{"formula": "RbAuSe", "sg": "#63", "case": "[001]–[010] shear strain: +4.5%", "xc": "PBE", "remark": "without LO-TO splitting", "highest zone-center phonon [cm⁻¹]": 223}
{"formula": "alpha-quartz SiO2", "sg": "P3121", "case": "+2% biaxial strain in the (0001) plane, other dimensions held", "xc": "PBE", "remark": "without LO-TO splitting", "highest zone-center phonon [cm⁻¹]": 1144, "expt.": "unstrained SiO2 (P3221): highest zone-centre phonon = 1157 cm⁻¹ (1.5 K, infrared reflectivity fit)"}
{"formula": "HfZr2SnO8", "sg": "P-4m2", "xc": "PBE", "remark": "without LO-TO splitting", "highest zone-center phonon [cm⁻¹]": 644}
{"formula": "MgHgW₂O₈", "sg": "#3", "xc": "PET-OMat-S (machine-learned potential)", "remark": "without LO-TO splitting", "highest zone-center phonon [cm⁻¹]": 830}
{"formula": "MoAsBr", "sg": "R3m", "case": "at 2 GPa", "xc": "r2SCAN+rVV10", "remark": "without LO-TO splitting", "highest zone-center phonon [cm⁻¹]": 319}
{"formula": "NiAs-type SnCu", "case": "uniaxial strain ε = -0.5% along [0001]", "xc": "PET-MAD-S 1.6 (machine-learned potential)", "remark": "without LO-TO splitting", "highest zone-center phonon [cm⁻¹]": 231}
{"formula": "WTe₂", "case": "2D sheet, +2% equibiaxial in-plane strain", "xc": "WC", "remark": "without LO-TO splitting", "highest zone-center phonon [cm⁻¹]": 238}
{"formula": "HfZr₂TiO₈", "sg": "#121", "xc": "r²SCAN", "remark": "without LO-TO splitting", "highest zone-center phonon [cm⁻¹]": 751}
{"formula": "Sn₂Ge₅Se₇", "sg": "#12", "xc": "SevenNet-l3i5 (machine-learned potential)", "remark": "without LO-TO splitting", "highest zone-center phonon [cm⁻¹]": 172}
{"formula": "SrNbO₃", "sg": "#221", "case": "fixed SrTiO₃ cell", "xc": "SevenNet-0 (machine-learned potential)", "remark": "without LO-TO splitting", "highest zone-center phonon [cm⁻¹]": 745}
{"formula": "hexagonal-diamond Ge", "sg": "#194", "case": "+1.2% isotropic strain within the (0001) plane", "xc": "rev-vdW-DF2", "remark": "without LO-TO splitting", "highest zone-center phonon [cm⁻¹]": 279, "expt.": "unstrained Ge (4-layer polytype, P63/mmc): highest zone-centre phonon = 299 cm⁻¹ (powder, Raman)"}
{"formula": "zincblende GeC", "case": "uniaxial strain ε = +3.6% along [111]", "xc": "GFN1-xTB (tight binding)", "remark": "without LO-TO splitting", "highest zone-center phonon [cm⁻¹]": 595}
{"formula": "hexagonal WC", "sg": "P-6m2", "xc": "r²SCAN", "remark": "without LO-TO splitting", "highest zone-center phonon [cm⁻¹]": 619}
{"formula": "BiAsSeTe2", "sg": "R3m", "xc": "optB88-vdW", "remark": "without LO-TO splitting", "highest zone-center phonon [cm⁻¹]": 184}
{"formula": "Li₅Cl₄Br", "sg": "#139", "case": "at 12 GPa", "xc": "r2SCAN+rVV10", "remark": "without LO-TO splitting", "highest zone-center phonon [cm⁻¹]": 465, "expt.": "LiBr0.2Cl0.8 (alloy, Fm-3m): highest zone-centre phonon = 189 cm⁻¹ (film, 295 K, far-infrared transmission minimum)"}
{"formula": "1T-HfSe2", "sg": "P-3m1", "case": "+3.6% shear strain between [11-20] and [0001]", "xc": "optB88-vdW", "remark": "without LO-TO splitting", "highest zone-center phonon [cm⁻¹]": 212}
{"formula": "Li3PS4", "sg": "I-42m", "case": "-2% uniaxial strain along [110]", "xc": "PBEsol", "remark": "without LO-TO splitting", "highest zone-center phonon [cm⁻¹]": 533}
{"formula": "NaBi", "sg": "#123", "xc": "PBE", "remark": "without LO-TO splitting", "highest zone-center phonon [cm⁻¹]": 154}
{"formula": "TaTeF₂", "sg": "#123", "xc": "SevenNet-l3i5 (machine-learned potential)", "remark": "without LO-TO splitting", "highest zone-center phonon [cm⁻¹]": 476}
{"formula": "MgZn₃O₄", "sg": "#156", "xc": "r2SCAN+D3(BJ)-ATM", "remark": "without LO-TO splitting", "highest zone-center phonon [cm⁻¹]": 608}
{"formula": "SrSiP", "sg": "#146", "xc": "PET-OMAD-S (machine-learned potential)", "remark": "without LO-TO splitting", "highest zone-center phonon [cm⁻¹]": 401}
{"formula": "AgO", "sg": "#131", "case": "+0.75% isotropic strain within the (001) plane", "xc": "PET-OMat-S (machine-learned potential)", "remark": "without LO-TO splitting", "highest zone-center phonon [cm⁻¹]": 426}
{"formula": "HfO₂", "sg": "#136", "case": "fixed TiO₂ cell", "xc": "PBEsol", "remark": "without LO-TO splitting", "highest zone-center phonon [cm⁻¹]": 1023, "expt.": "unstrained HfO2 (P21/c): highest zone-centre phonon = 773 cm⁻¹ (Raman scattering)"}
{"formula": "CsCl-type NbRu", "xc": "LDA", "remark": "without LO-TO splitting", "highest zone-center phonon [cm⁻¹]": 133}